Computed values

With GGA-PBEsol, we obtain for Zn₃Ca₂SrBa₆ in No. 35 (+1.5% biaxial strain in the (001) plane) a D(E) averaged from about 0.4 eV below to about 0.4 eV above E_F of 1.186 states/eV per atom and a mean biaxial stress (tension positive) of 0.470 GPa.

Calculations on ordered In₀.₂₅Ga₀.₇₅Te₀.₇₅S₀.₂₅ in No. 156 with rVV10 yield a bulk modulus of 27 GPa.

With GGA-PBEsol, we obtain for Cu₂YLaO₆ in No. 155 a volume per atom of 10.9 Å³ per atom.

Calculations on beta-ZrSi with LDA yield a volume per atom of 17.0 Å³ per atom. As measured, ZrSi (Cmcm) has a volume of 17.49 Å³/atom (diffraction).

With r²SCAN, we obtain for ordered PbSe₀.₅Te₀.₅ in No. 166 (remark: without LO-TO splitting) a highest Γ-point phonon frequency of 140 cm^-1.

With r²SCAN, we obtain for AgZn₂BaSi in No. 107 a D(E) averaged from about 0.2 eV below to about 0.2 eV above E_F of 0.371 states/eV per atom, a ħω_p (directional average) of 4.899 eV, a Drude plasma frequency for light polarized in the basal plane of 4.883 eV, an unscreened plasma frequency along c of 4.930 eV, a product of resistivity and electron mean free path, averaged over directions of 15.43 10⁻¹⁶ Ω m² and a basal-plane ρλ of 14.46 10⁻¹⁶ Ω m².

Calculations on Pd₂TlRbCs₂S₄ in No. 8 with r²SCAN yield a largest normal-mode wavenumber at the simulation cell's Brillouin-zone center of 314.1 cm^-1 and a CsRbPdS₂–CsTlPdS₂ mixing energy (Imm2 endmembers as reference) of -3.260 meV/atom.

With GGA-PBEsol, we obtain for chalcopyrite MgSiN₂ a volume per atom of 10.6 Å³ per atom.

Calculations on TaNbPt in Fmmm (on the lattice of TaNbCo) with HSE06 yield a D(E) averaged from about 0.2 eV below to about 0.2 eV above E_F of 0.626 states/eV per atom.

With GGA-PBEsol, we obtain for CeSnO4 in P4/mmm (-3% biaxial strain in the (001) plane) an energy difference ΔE with respect to the unstrained lattice of 32.30 meV/atom and a mean biaxial stress (tension positive) of -14.35 GPa.

With rVV10, we obtain for GeBi₂Te₄ in No. 166 (-1% uniaxial strain along [0001]) an energy difference ΔE with respect to the unstrained lattice of 0.358 meV/atom and a uniaxial stress (tension positive) of -0.361 GPa.

Calculations on CdSr₂AsSb in No. 36 (+0.5% biaxial strain in the (010) plane) with HSE06 yield a theoretical smallest direct gap of 0.958 eV, an energy difference ΔE with respect to the unstrained lattice of 0.399 meV/atom and a mean biaxial stress (tension positive) of 0.402 GPa.